Computed values

1. ordered HgSe<sub>0.5</sub>Te<sub>0.5</sub> (R3m): r²SCAN+rVV10 (remark: without LO-TO splitting) highest Γ-point phonon frequency 164 cm^-1
2. ordered Ge<sub>0.375</sub>Si<sub>0.625</sub> (Amm2), (100) in-plane biaxial strain of +1%: PBEsol (remark: doubtful: the gap is so narrow that the bands may be inverted) electron band mass 0.39 m_e
3. Mg2Cd2HgSe5 (R3m): PET-MAD-S 1.6 (machine-learned potential) lowest ω<sub>opt</sub>(Γ) (< 0 if imaginary) 21.51 cm^-1
4. ordered W<sub>0.25</sub>Mo<sub>0.75</sub>C (P6<sub>3</sub>/mmc), (0001) in-plane biaxial strain of +2.4%: r²SCAN length of lattice vector a 5.973 Å, c 5.632 Å, mass per unit volume 9.919 g/cc, mean NN distance 2.222 Å, smallest first-neighbour distance of tungsten 2.217 Å, d<sub>max</sub> from W to its first coordination shell 2.217 Å
5. cubic cesium silver indium chloride, at 1 GPa: PBE (remark: doubtful) static relative permittivity 9.8
6. SnSi6C7 (R3m), -1.5% uniaxial strain along [0001]: PBEsol+D3 electron band mass 0.39 m_e
7. B1 scandium nitride: PBE (remark: without LO-TO splitting) highest Γ-point phonon frequency 294 cm^-1 [measured: ScN (Fm-3m): highest zone-centre phonon = 340.7 cm⁻¹ (film, spectroscopic ellipsometry)]
8. ScInN2 (R-3m), at 4 GPa: HSE06 calculated band gap 3.13 eV
9. 2H-tungsten ditelluride: rev-vdW-DF2 bulk modulus K 41 GPa
10. YScGe (I4/mmm): PBE average DOS within approximately ±0.2 eV of the Fermi level 1.252 states/eV per atom, G<sub>VRH</sub> 47.83 GPa, VRH Young's modulus 117.4 GPa, C<sub>11</sub> 117.7 GPa, C<sub>12</sub> 50.78 GPa, C<sub>13</sub> 34.82 GPa
11. ordered MoS<sub>0.5</sub>Se<sub>1.5</sub> (P-3m1), ordered P-3m1 structure with 5% unlike-atom pairs: PBE+D3(BJ) mass per unit volume 6.675 g/cc, mean NN distance 2.486 Å, length of lattice vector a 3.244 Å, c 25.16 Å
12. S<sub>4</sub>Se<sub>2</sub>Zr<sub>3</sub> (P-1): PBE+D3(BJ) (remark: doubtful) electron band mass 0.50 m_e
13. ordered HgS<sub>0.5</sub>Se<sub>0.5</sub> (R-3m): PET-OMat-S (machine-learned potential) bulk modulus K 59 GPa
14. CoMnNi<sub>6</sub> (P4/mmm), (001) in-plane biaxial strain of +1.6%: PBEsol spin polarisation near the Fermi level -66.24 %, maximum local spin moment 3.211 μB, energy difference ΔE with respect to the unstrained lattice 4.205 meV/atom, half-trace of the in-plane stress tensor (compression negative) 4.277 GPa
15. CoP<sub>4</sub> (cobalt tetraphosphide) (Immm), at 3 GPa: PBEsol length of lattice vector a 3.218 Å, b-axis lattice constant 4.749 Å, c 8.940 Å, mass per unit volume 4.445 g/cc, mean NN distance 2.303 Å, smallest first-neighbour distance of cobalt 2.308 Å
16. EuCoZn4 (Pmma): PBE+U maximum local spin moment 6.730 μB
17. Bi₂SSeTe, 2D sheet, +1.5% equibiaxial in-plane strain: PBEsol (remark: without LO-TO splitting) highest Γ-point phonon frequency 219 cm^-1
18. AsCo<sub>3</sub>F<sub>3</sub>O<sub>4</sub> (R3): PBE+U maximum local spin moment 2.730 μB
19. ordered PbZr<sub>0.5</sub>Ti<sub>0.5</sub>O<sub>3</sub> (R3m): B3LYP calculated band gap 4.18 eV
20. LaYRu6Si4 (Pmmm), -3% biaxial strain in the (010) plane: PBEsol average DOS within approximately ±0.4 eV of the Fermi level 0.697 states/eV per atom, energy difference ΔE with respect to the unstrained lattice 32.43 meV/atom, half-trace of the in-plane stress tensor (compression negative) -11.31 GPa
21. MnWO4 (P2/c), spins ferromagnetic: PBE0 calculated band gap 2.99 eV
22. ordered Hg<sub>0.5</sub>Zn<sub>0.5</sub>S<sub>0.5</sub>Se<sub>0.5</sub> (R3m), (0001) in-plane biaxial strain of +3%: HSE06@PBE calculated band gap 0.98 eV
23. ordered Mg<sub>2</sub>Sn<sub>0.5</sub>Si<sub>0.5</sub>O<sub>4</sub> (P2/m), at 3 GPa: rigid-ion Morse (force field) volume per atom 10.1 Å^3/atom
24. C<sub>2</sub>GeO<sub>6</sub> (C222): PBE volume per atom 10.8 Å^3/atom
25. C<sub>3</sub>Ge<sub>2</sub>Si<sub>5</sub> (R3m): PBEsol average DOS within approximately ±0.2 eV of the Fermi level 0.234 states/eV per atom
26. MgLa2TiO6 (P21/c), +0.75% shear strain between [010] and [100]: PBEsol (remark: doubtful) m<sub>h</sub>* (harmonic average over directions) 1.143 m_e
27. Cu<sub>2</sub>GaO<sub>4</sub>Sc (P312): PBE+U (remark: doubtful: it includes the strain energy of another functional's geometry) relative energy vs. P-3m1 ordering 10.84 meV/atom
28. ordered InBr<sub>0.5</sub>I<sub>0.5</sub> (Cm), (001) in-plane biaxial strain of +2%: LDA energy difference ΔE with respect to the unstrained lattice 2.672 meV/atom, half-trace of the in-plane stress tensor (compression negative) 0.695 GPa
29. MnNaSb (P4/nmm): PBE (remark: not the ground state) mass per unit volume 4.530 g/cc, mean NN distance 2.919 Å, length of lattice vector a 4.424 Å, c 7.480 Å, ⟨d⟩ from the Sb site to its 4 NNs 2.743 Å [measured: density = 4.39 g/cm³ (Cu2Sb type, measured density), a = 4.447 Å (powder, 24 K, neutron diffraction)]
30. ordered Mg<sub>0.5</sub>Zn<sub>0.5</sub>O (R-3m), (0001) in-plane biaxial strain of -4.5%: SevenNet-0 (machine-learned potential) volume per atom 9.3 Å^3/atom
31. Cr2VAs2I2 (C2/m), +2% biaxial strain in the (001) plane, other dimensions held: PBEsol maximum local spin moment 2.990 μB, energy difference ΔE with respect to the unstrained lattice 5.382 meV/atom, half-trace of the in-plane stress tensor (compression negative) 1.952 GPa
32. CdHgSe<sub>3</sub>Zn (P3m1): PBE+D3(BJ) (remark: without LO-TO splitting) highest Γ-point phonon frequency 218 cm^-1